## cotunnite-type lead dibromide
PBEsol results
crystal density: 6.818 g/cm3
mean nearest-neighbour distance: 2.974 angstrom
a: 7.951 angstrom
lattice parameter b: 4.679 angstrom
unit cell dimension c: 9.610 angstrom
mean distance between the Br site and its first-shell neighbors: 3.108 angstrom
expt.: density 6.67 g/cm³ (given as specific gravity), a = 8.059, b = 4.732, c = 9.54 Å (diffraction, on the paper's own axes)

## Mn2SeTe (P3m1, No. 156)
HSE06 results
remark: not the ground state
crystal density: 4.437 g/cm3
mean nearest-neighbour distance: 2.628 angstrom
a: 4.381 angstrom
unit cell dimension c: 7.125 angstrom
mean bond length between the Mn site and its 4 nearest neighbours: 2.683 angstrom